First-principles data

formula  space group  case  theory  remark  calculated band gap [eV]  expt.
Sr2PI  #227  -  HSEsol  -  2.00  -
RbCo2O3(TeO3)  #146  -  HSE06  -  1.70  -
TlYSe2  #164  -  HSE06  -  1.02  -
RbAu(SO4)2  #2  -  HSE06  -  3.65  -
Sc7Ni2Te2  #44  NSP calculation  r2SCAN  -  0.00  -
SmSF  #129  -  HSE06  4f levels left out  2.06  band gap 2.53 eV (optical absorption edge)
MnPdGe  #62  -  r2SCAN  -  0.00  -
SrCr2O4  #63  -  r²SCAN+U  -  2.60  -
KNi2Te2  I4/mmm  no spin  r²SCAN+rVV10  -  0.00  -
KNaCuAs  #38  -  HSE06  -  1.21  -
Lu10O11(SeO3)4  #1  -  HSE06  -  5.10  -
Th2CTe2  #166  -  HSE06  -  0.00  -
CNSCl  P21  -  r²SCAN+D4  -  2.57  -
MgMnS2  #58  -  r2SCAN  -  1.68  -
Na2Si5B50O18  #1  -  r²SCAN+rVV10  -  0.60  -
Na2ThP2  #164  -  HSE06  -  1.98  -
B2H6  P21/c  -  HSE06  -  6.85  -
AgInSe2  Pna21  -  HSE06  -  1.04  AgInSe2 (I-42d): band gap 1.18 eV
double perovskite Ca2ZnWO6  -  -  r2SCAN  -  3.53  -
RbMnFeCl6  #47  -  r²SCAN+U+rVV10  -  1.65  -
rock salt strontium monoselenide  -  -  HSEsol  -  2.93  band gap 3.81 eV (NaCl type, single crystal, 2 K, indirect, X conduction band to Γ valence band)
U3CS  #63  -  r2SCAN  -  0.00  -
La2SnTe3  #137  -  HSE06  -  0.39  -
Bi2GeTeO8  #2  -  HSE06  -  4.11  -
KNa2Sb  Fm-3m  -  HSEsol  -  1.45  band gap 1.0 eV (cubic, p-type photocathode)
Fe6AuGa  #166  -  r2SCAN  -  0.00  -
NaSb3F10  #173  -  r2SCAN  -  5.50  band gap 5.0 eV
CsLi(BF4)2  #148  -  HSE06  -  10.08  -
TlLaMo2O8  #82  -  r²SCANh  -  3.08  -
TlScZrS6  #15  -  HSE06  -  1.87  -
CoGeTe  #14  -  HSE06  -  0.64  CoGeTe (orthorhombic, Pbca): band gap 0.6 eV (approximate)
BaMgH4  #63  -  r2SCAN  -  2.82  -